ordered ZrGa0.75Al0.25 in Pmm2
functional: DFT-PBEsol
average volume per atom: 19.0 Å^3/atom

barium dititanate in Pnma, +1.6% uniaxial strain along [010]
functional: rigid-ion Morse (force field)
average volume per atom: 13.9 Å^3/atom
experiment: unstrained BaTi2O5 (C2): volume = 12.70 Å³/atom (293 K, diffraction)

BaEu4Y4 in I4/mmm
functional: DFT-PBEsol
average volume per atom: 34.7 Å^3/atom

La2 O2 Y1 in I4/mmm
functional: MACE-MPA-0 (machine-learned potential)
average volume per atom: 28.5 Å^3/atom